DFT results

[GGA-PBE] MnCo2 (P-3m1): formation enthalpy = 0.10 eV atom⁻¹
[WC] cubic SrTiO3: mean atomic volume = 11.9 Å³/atom [measured: volume = 11.91 Å³/atom (diffraction)]
[GFN1-xTB (tight binding)] trigonal ordered Sn0.25Ge0.625Si0.125 (P3m1): mean atomic volume = 26.0 Å³/atom
[GGA-PBEsol] Y2NiCoO6 (P-6m2) (remark: not the ground state): density of electronic states g(E) within roughly 0.2 eV on either side of the Fermi level = 0.701 states/eV per atom, spin polarisation in the vicinity of the Fermi level = -69.35 %, largest local spin magnetic moment μ_spin = 1.585 Bohr magnetons
[GGA-PBEsol] orthorhombic ThAu (Cmcm), (001) biaxial strain, ε = +3%: mean atomic volume = 25.6 Å³/atom
[GGA-PBE] tetragonal ZrWTe8 (P422) (remark: doubtful: it includes the strain energy of another functional's geometry): formation enthalpy = -0.27 eV atom⁻¹
[GGA-PBE] SrHfO2F2 (R3m): formation enthalpy = -3.53 eV atom⁻¹
[PBE+D3(BJ)] t-Te: lattice constant a = 4.315 Å, length of lattice vector c = 5.972 Å, density = 6.600 g/cm3, mean nearest-neighbour (NN) spacing = 2.914 Å, minimum pair distance r_min around Te sites = 2.914 Å [measured: a = 4.45, c = 5.88 Å (A8), density = 6.23 g/cm³ (A8, X-ray)]
[GGA-PBEsol] sillimanite (Al2SiO5), (100) biaxial strain, ε = +1.5%: electron effective mass = 0.41 m_e
[GGA-PBE] rhombohedral ordered CdSe0.5Te0.5 (R3m), (0001) biaxial strain, ε = -1%: mean atomic volume = 32.5 Å³/atom
[SCAN] monoclinic HfTi2N3 (C2/m), (001) biaxial strain, ε = +3%: density of electronic states g(E) within roughly 0.4 eV on either side of the Fermi level = 0.391 states/eV per atom
[SevenNet-0 (machine-learned potential)] TaVO5 (I4mm): mean atomic volume = 17.6 Å³/atom [measured: TaVO5 (Pnma): volume = 16.19 Å³/atom (diffraction)]
[GGA-PBEsol] BaPbTi2O6 (Pmm2), +3% biaxial strain in the (001) plane, other dimensions held (remark: doubtful): electron effective mass = 0.75 m_e
[PBE+U] CdMnCl4, sheet: conduction band minimum below the vacuum level = 3.61 eV
[PBE+D3] wurtzite AlN (P6_3mc), (11-20) biaxial strain, ε = +2.4%: lowest zone-centre optic mode frequency (negative when imaginary) = 229.2 cm⁻¹
[GGA-PBE] rhombohedral GeBi2Te4 (R-3m): mh* (harmonic average over directions) = 0.082 m_e
[EAM (force field)] orthorhombic CoPt3Cu3 (Imm2): mean atomic volume = 12.9 Å³/atom
[GGA-PBEsol] cubic IrAl (Pm-3m), using the CoAl cell parameters: mean nearest-neighbour (NN) spacing = 2.444 Å, average of the 8 shortest interatomic distances from the Ir site = 2.444 Å
[GGA-PBEsol] Gd2O2Se (I4/mmm) (remark: without LO-TO splitting): highest optical phonon frequency at Γ = 523 cm⁻¹
[GGA-PBE] orthorhombic ZrTa3Si4 (Pmm2): density = 9.324 g/cm3, mean nearest-neighbour (NN) spacing = 2.660 Å, lattice constant a = 3.439 Å, cell parameter along the b axis = 7.897 Å, length of lattice vector c = 4.894 Å, avg. 1NN shell distance (Ta site) = 2.881 Å
[r²SCAN] trigonal NiCuSn (P3m1): density of electronic states g(E) within roughly 0.2 eV on either side of the Fermi level = 0.554 states/eV per atom
[GGA-PBE] Al2InGaO6 (P-6m2): electron effective mass = 0.26 m_e
[GGA-PBE] monoclinic VWO5 (Cc): density = 6.561 g/cm3, mean nearest-neighbour (NN) spacing = 1.820 Å, lattice constant a = 12.48 Å, cell parameter along the b axis = 4.843 Å, length of lattice vector c = 5.417 Å, lattice angle β of the conventional cell = 103.2 degrees
[PET-OMat-S (machine-learned potential)] Zr2Ta3 (R-3m): mean atomic volume = 19.8 Å³/atom